Simulation summary

Task: estimate the DFT (r2SCAN) result for a (11-20)-oriented N2TaW surface (P3m1) (7.6-Å-thick slab).
Answer: work function 3.58 eV

Q: What does DFT (PBE) give for a (110)-oriented gold surface (Fm-3m) (11.4-Å-thick slab)?
A: The work function is 4.97 eV.
Experiment gives it a work function of 5.2 eV (fcc, single crystal, (110) face).

Task: estimate the revPBE result for a (010)-oriented titanium monosilicide surface (Cmmm) (12.5-Å-thick slab).
Answer: work function 3.43 eV

Q: What does DFT (PBEsol) give for a (111)-oriented Au3Cr surface (Pm-3m) (4.7-Å-thick slab)?
A: The work function is 5.08 eV.

Q: What does hybrid DFT (HSE06) give for a (001)-oriented iridium monosilicide surface (P213) (7.1-Å-thick slab) (remark: doubtful: the step to a band edge, which was taken from another method's bands, may not hold here)?
A: The work function is 4.81 eV.
As measured, IrSi (Pnma) has a work function of 5.08 eV (photoemission in UHV).

Q: What does r2SCAN+rVV10 give for a (010)-oriented C3Ta2V surface (C2/c) (4.6-Å-thick slab)?
A: The work function is 4.27 eV.

Task: estimate the DFT (PBEsol) result for a (001)-oriented FeMoSi2 surface (P21) (9.4-Å-thick slab).
Answer: work function 3.92 eV

Task: estimate the vdW-DF-cx result for the (100) surface of TaNi3 (Pmmn) (4.2 Å film).
Answer: work function 4.61 eV

Task: estimate the DFT (PBEsol) result for a (110)-oriented ordered Zr0.5Ti0.5Cu surface (P4/mmm) (8.9-Å-thick slab) (remark: doubtful).
Answer: work function 3.42 eV

Task: estimate the DFT (r2SCAN) result for a (110)-oriented CoCu2Ti surface (P4mm) (6.4-Å-thick slab).
Answer: work function 4.70 eV

Q: What does DFT (PBE) give for the (001) surface of Nb (Im-3m) (9.9 Å film)?
A: The work function is 3.57 eV.
In the lab, it shows a work function of 4.02 eV (bcc, single crystal, (001) face).

Task: estimate the DFT (PBE) result for the (100) surface of GeAs (I4mm) (16.8 Å film).
Answer: work function 4.79 eV

Task: estimate the DFT (PBE) result for the (010) surface of 2-MnP4 (P-1) (21.7 Å film) (remark: doubtful).
Answer: work function 5.13 eV

Task: estimate the DFT (PBE) result for a (001)-oriented orthorhombic iron ditelluride surface (9.7-Å-thick slab) (remark: doubtful).
Answer: work function 4.78 eV

Q: What does DFT (LDA) give for a (001) film of CoGeNiSi (~9 Å thick, indexed on the ordered crystal's axes)?
A: The work function is 4.74 eV.

Task: estimate the revPBE result for a Sb substitutional on Ge (Sb_Ge) in a sheet of germanium monoselenide (sublattice concentration 1/16).
Answer: work function 3.29 eV

Q: What does DFT (r2SCAN) give for a (010)-oriented Ag2Al5Cu2Ni surface (Cm) (8.2-Å-thick slab)?
A: The work function is 4.70 eV.

Q: What does vdW-DF-cx give for a (010)-oriented CoFe2Mn2 surface (Cm) (4.8-Å-thick slab) (remark: doubtful)?
A: The work function is 4.20 eV.

Q: What does vdW-DF-cx give for a (0001)-oriented Cu3Sn surface (P63/mmc) (4.2-Å-thick slab)?
A: The work function is 4.50 eV.

Task: estimate the PW91 result for a (001)-oriented CrB-type calcium monosilicide surface (Cmcm) (7.8-Å-thick slab).
Answer: work function 3.46 eV

Task: estimate the DFT (LDA) result for a sheet of S4SnTa (P2/m) (layer number N = 1).
Answer: work function 5.78 eV

Q: What does optB88-vdW give for a (100)-oriented Ge2NiTi surface (Pmn21) (7.7-Å-thick slab)?
A: The work function is 4.30 eV.

Q: What does DFT (PBEsol) give for a (101)-oriented Pb2Rh surface (I4/mcm) (4.5-Å-thick slab)?
A: The work function is 4.13 eV.

Task: estimate the DFT (PBEsol) result for the (110) surface of GdN (Fm-3m) (10.4 Å film).
Answer: work function 2.38 eV